Simulation summary

half-Heusler NiMnSb (F-43m), Ge substituting for Sb, 25% Ge by GGA-PBEsol -> cell parameter a 5.740 Å, mean dopant-site bond length (CN = 4) 2.424 Å, relative variation of the volume per atom -4.048 %
InS (indium sulfide), Te(S) in a sheet, 1 in 18 by GGA-PBEsol -> cell parameter a 3.865 Å, vertical height h between the lowest and highest atoms 5.628 Å, mean dopant-site bond length (CN = 3) 2.797 Å, relative change in area per atom 1.126 %
4H-SiC (P63mc), P substituting for C (site 1 of 2), under -1.6% of biaxial strain in the (0001) plane, 1 in 16 by GGA-PBEsol -> cell parameter a 3.030 Å, length of lattice vector c 10.30 Å, mean dopant-site bond length (CN = 4) 2.136 Å, relative variation of the volume per atom 1.783 %
WMoSe4 (tungsten molybdenum selenide) (P-6m2), under -1.2% of biaxial strain in the (0001) plane by PBE+D3(BJ) -> cell parameter a 3.240 Å, length of lattice vector c 12.80 Å
Ta2VC3 (tantalum vanadium carbide) (Immm) by GGA-PBEsol -> cell parameter a 3.083 Å, cell parameter along the b axis 4.366 Å, length of lattice vector c 9.232 Å, mass density 12.00 g/cm3, average nearest-neighbor distance 2.158 Å, shortest interatomic distance d_min 2.148 Å
Ti6C5N (C2/m), S(C) (site 1 of 3), 1 in 15 by DFT-LDA -> cell parameter a 5.254 Å, cell parameter along the b axis 9.077 Å, length of lattice vector c 5.243 Å, mean dopant-site bond length (CN = 6) 2.281 Å, relative variation of the volume per atom 2.590 %
CdHgZn3S5 (cadmium mercury zinc sulfide) (Cm) by GGA-PBEsol -> cell parameter a 6.776 Å, cell parameter along the b axis 3.912 Å, length of lattice vector c 16.36 Å
rutile TiO2 (P42/mnm), Nb(Ti), 1 in 8 by GGA-PBEsol -> cell parameter a 4.628 Å, length of lattice vector c 2.957 Å, mean dopant-site bond length (CN = 6) 1.978 Å, relative variation of the volume per atom 1.649 %
Cd3In (R-3m) by GGA-PBE -> cell parameter a 3.349 Å, length of lattice vector c 29.81 Å, mass density 7.777 g/cm3, average nearest-neighbor distance 3.118 Å, shortest interatomic distance d_min 3.087 Å
marcasite-type RuAs2 (Pnnm) by r2SCAN meta-GGA -> cell parameter a 5.435 Å, cell parameter along the b axis 6.202 Å, length of lattice vector c 3.001 Å; vs measured: a = 5.428, b = 6.183, c = 2.969 Å (diffraction, on the paper's own axes)
Pt2SSe3 (P3m1), Sb(Se) (site 1 of 6), 1 in 18 by PBE+D3(BJ) -> cell parameter a 3.737 Å, length of lattice vector c 19.08 Å, mean dopant-site bond length (CN = 3) 2.630 Å, relative variation of the volume per atom 0.675 %
GaAl2P3 (gallium aluminum phosphide) (Imm2) by GGA-PBEsol -> cell parameter a 3.861 Å, cell parameter along the b axis 11.59 Å, length of lattice vector c 5.460 Å, mass density 2.946 g/cm3, average nearest-neighbor distance 2.362 Å, average distance from Ga to its 4 nearest neighbors 2.360 Å
TiSn2Se6 (titanium tin selenide), atomically thin sheet by GGA-PBE -> cell parameter a 3.734 Å, cell parameter along the b axis 19.93 Å, vertical height h between the lowest and highest atoms 3.226 Å
Ta2MoWSe8 (tantalum molybdenum tungsten selenide) (Imm2), Sb(Se) (site 2 of 4), 6.25% Sb by PBE+D3(BJ) -> cell parameter a 3.317 Å, cell parameter along the b axis 25.97 Å, length of lattice vector c 5.744 Å, mean dopant-site bond length (CN = 3) 2.909 Å, relative variation of the volume per atom 0.172 %
TaTiCN (R3m) by r2SCAN meta-GGA -> cell parameter a 3.084 Å, length of lattice vector c 15.21 Å
ThSbSe (P4/nmm) by r2SCAN meta-GGA -> cell parameter a 4.289 Å, length of lattice vector c 8.788 Å
CdZn2In2O6 (cadmium zinc indium oxide) (R3m) by GGA-PBE -> cell parameter a 3.493 Å, length of lattice vector c 43.67 Å
zinc-blende ZnTe by GGA-PBEsol -> cell parameter a 6.066 Å; vs measured: a = 6.08 Å (zincblende (B3))
ScHf5 intermetallic (P-62m), Zr(Sc), 1 in 6 by GGA-PBEsol -> cell parameter a 5.487 Å, length of lattice vector c 4.981 Å, mean dopant-site bond length (CN = 12) 3.138 Å, relative variation of the volume per atom 0.011 %
Mg3CuO4 (magnesium copper oxide) (Pm-3m) by r2SCAN meta-GGA -> cell parameter a 4.192 Å
ScAu2 intermetallic (I4/mmm), Mg(Sc), 1 in 9 by GGA-PBEsol -> cell parameter a 3.499 Å, length of lattice vector c 8.691 Å, mean dopant-site bond length (CN = 10) 2.870 Å, relative variation of the volume per atom -0.251 %
GaAl intermetallic (R-3m) by GGA-PBE -> cell parameter a 2.914 Å, length of lattice vector c 14.26 Å
TaNbP2 (tantalum niobium phosphide) (Cm) by r2SCAN meta-GGA -> cell parameter a 11.90 Å, cell parameter along the b axis 3.326 Å, length of lattice vector c 10.01 Å
NbWS4 (niobium tungsten sulfide) (P-6m2), Ta(Nb), 1 in 4 by rVV10 -> cell parameter a 3.291 Å, length of lattice vector c 12.34 Å, mean dopant-site bond length (CN = 6) 2.478 Å, relative variation of the volume per atom 0.060 %